Formula & Symmetry & Case & experiment & Theory & Remark & Calculated band gap [eV] \\
\hline
Ag$_{5}$SbS$_{4}$ & C2/m, monoclinic & uniaxial [100] strain of -2% & unstrained Ag5SbS4 (stephanite, Cmc21): band gap = 1.62 eV (powder, diffuse reflectance spectroscopy) & SOGGA & - & 0.00 \\
BaCu$_{2}$O$_{3}$ & Cmmm, orthorhombic & +1% biaxial (001) strain at constant perpendicular cell length & - & vdW-DF-C09 & - & 0.00 \\
C2HgN2Se2 & P21/c & -3% uniaxial strain along [010] & - & DFT (LDA) & - & 2.23 \\
InWN3 & Pmc21 & +3% biaxial strain in the (001) plane & - & DFT-PBEsol & - & 1.10 \\
Ga$_{6}$Al$_{2}$P$_{5}$Sb$_{3}$ & R3m, rhombohedral & under biaxial strain of -1.6% in the (11$\bar{2}$0) plane & - & DFT-PBEsol & - & 0.00 \\
Th2FeSnN2As2 & P-4m2 & - & - & DFT-r2SCAN & - & 0.00 \\
Lu$_{2}$SSe$_{2}$ & C2/m, monoclinic & Immm ordered phase & - & DFT-HSE06 & - & 1.83 \\
Ni6CoSi7 & P4/mmm & - & - & MS-PBEl & - & 0.00 \\
La$_{3}$Sc$_{3}$P$_{2}$As$_{3}$Sb & Cm, monoclinic & - & - & DFT-r2SCAN & - & 0.00 \\
BiInTe$_{3}$ & R3m, rhombohedral & - & - & DFT-r2SCAN & - & 0.00 \\
Ge$_{3}$SeS$_{5}$ & R3, rhombohedral & - & - & HSE06+D3(BJ) & - & 1.24 \\
Fe$_{5}$Si & P4/mmm, tetragonal & - & - & DFT-PBEsol & doubtful: it relaxed to a cell whose proportions differ from the given one's by over 8% & 0.00 \\